Computed values

## trigonal TiW2Mo2C5 (P3m1)
OFR2 results
atomic volume: 10.4 Å3/atom

## rhombohedral SbLaO3 (R3m)
r2SCAN results
atomic volume: 20.6 Å3/atom

## monoclinic Y4In2O9 (Cm)
SevenNet-0+D3(BJ) (machine-learned potential) results
atomic volume: 13.5 Å3/atom

## β-cristobalite-type GeO2 (I-42d)
PBEsol results
atomic volume: 16.1 Å3/atom
measured: GeO2 (P42/mnm): volume 9.26 Å³/atom (diffraction)

## trigonal RhAg (P-3m1)
r2SCAN results
atomic volume: 15.4 Å3/atom

## orthorhombic ordered Al0.25In0.25Ga0.5As0.75Sb0.25 (Amm2), biaxial ε_∥ = +1.5%, (001) plane
r2SCAN+SOC results
atomic volume: 26.1 Å3/atom

## KAlSeTe (I212121), +1.2% uniaxial strain along [010]
LDA results
atomic volume: 30.6 Å3/atom

## 1T-SnSe2
rVV10 results
atomic volume: 27.0 Å3/atom
measured: volume 25.73 Å³/atom (diffraction)

## AgF (P63/mmc), +2.4% biaxial strain in the (0001) plane
PBEsol results
atomic volume: 13.9 Å3/atom
measured: unstrained AgF (Fm-3m): volume 14.89 Å³/atom (diffraction)

## B1 ZnS
SevenNet-0 (machine-learned potential) results
atomic volume: 16.7 Å3/atom
measured: ZnS (10-layer polytype, P63mc): volume 19.76 Å³/atom (diffraction)

## AuGaSe2 (P42/m), +2% biaxial strain in the (110) plane
HSE06 results
atomic volume: 34.7 Å3/atom

## orthorhombic TiTaRuAl (Pmmm)
LDA results
remark: doubtful: it relaxed to a cell whose proportions differ from the given one's by over 8%
atomic volume: 14.8 Å3/atom

## cubic Rb2AgRhF6 (Fm-3m)
LDA results
atomic volume: 15.1 Å3/atom

## monoclinic Hf2ZrIr6Pt3 (C2/m), biaxial ε_∥ = +1.5%, (001) plane
PET-OMat-S (machine-learned potential) results
atomic volume: 16.2 Å3/atom

## monoclinic Na2TeSOF4 (Cm)
PBEsol results
atomic volume: 17.2 Å3/atom

## orthorhombic ordered Hf0.75Zr0.25N (Pmmm)
BLYP results
atomic volume: 12.2 Å3/atom